Simulation summary

Crystal & Space group & System & lab value & Method & Remark & Atomic volume [Å³/atom] \\
\hline
Hf2MnRh & P4/mmm & -1.6% uniaxial strain along [110] & - & SevenNet-l3i5 (machine-learned potential) & - & 16.9 \\
α-Sn & Fd-3m & - & volume = 34.19 Å³/atom (diffraction) & GFN1-xTB (tight binding) & - & 34.4 \\
Zr3GeSn2 & P3m1 & - & - & HSE06 & - & 25.4 \\
CsAcSe2 & P63/mmc & +1.6% biaxial strain in the (11-20) plane & - & MACE-MPA-0 (machine-learned potential) & - & 40.5 \\
RhAg4 & I4/m & +1.2% uniaxial strain along [001] & - & r2SCAN & - & 16.5 \\
Zr2Au3In2 & R-3m & - & - & r²SCAN+SOC & - & 21.5 \\
Sb2OSe2 & C2/m & - & - & MACE-MPA-0+D3(BJ) (machine-learned potential) & - & 23.5 \\
rock salt GaTe & Fm-3m & +0.75% biaxial strain in the (001) plane & unstrained GaTe (C2/m): volume = 29.94 Å³/atom (diffraction) & PBEsol & - & 24.5 \\
Nb2SnS2Se4 & P3m1 & - & - & HSE06+D3(BJ) & - & 20.7 \\
Ga3InNAs3 & Amm2 & - & - & GFN1-xTB (tight binding) & - & 21.3 \\
CaAg2O4 & I41/a & - & - & SevenNet-l3i5 (machine-learned potential) & - & 13.3 \\
SrZn2GaSn & Imm2 & - & - & PBEsol & - & 21.4 \\
La2InGe & P4/mmm & - & - & PBEsol & - & 27.0 \\
MoSSe & Cm & +1.5% biaxial strain in the (100) plane & - & HSE06+D3(BJ) & - & 18.1 \\
Nb7Ta & I4/mmm & - & - & OFR2 & - & 17.7 \\
Zr3In2Ga & P4/mmm & - & - & LDA & - & 19.7 \\
CsInSe & C2/m & - & - & PET-OMat-S (machine-learned potential) & doubtful: it relaxed to a cell whose proportions differ from the given one's by over 8% & 43.1 \\
Ta3W & Cmcm & - & - & r²SCAN+rVV10 & - & 17.2 \\
HfNb2Pt & P42/mmc & - & - & r2SCAN & - & 17.9 \\
hawleyite (CdS) & - & - & volume = 24.81 Å³/atom (diffraction) & PET-OMAD-S (machine-learned potential) & - & 24.7 \\
Mn2FeCo & Pmm2 & at 4 GPa & - & PET-OMat-S (machine-learned potential) & - & 10.2 \\
MnMo3Co4 & I4/mmm & - & - & MACE-MPA-0 (machine-learned potential) & - & 12.4 \\
RbCoF6 & R-3m & - & - & r2SCAN & - & 15.1 \\
ZrTaNb2N4 & P3m1 & - & - & HSE06 & - & 10.8 \\
CSe2 & Cmce & at 6 GPa & - & rVV10 & - & 21.2 \\
AuGeSb & P3m1 & - & - & BEEF-vdW & - & 23.3 \\
scheelite-type PbMoO4 & - & at 3 GPa & PbMoO4 (I41/a) at ambient pressure: volume = 14.90 Å³/atom (diffraction) & PET-OMAD-S (machine-learned potential) & - & 14.1 \\
YNi2In & P63/mmc & - & - & SevenNet-0 (machine-learned potential) & - & 18.0 \\
BaCdAg2Zn & F222 & - & - & HSE06 & - & 26.0 \\
Ga4AlAs4N & P1 & - & - & r2SCAN & - & 19.8 \\
Mg2STe & P3m1 & - & - & PBEsol+D3 & - & 27.4 \\
Li2PbGeSe2S2 & Fmm2 & - & - & HSE06 & - & 22.3 \\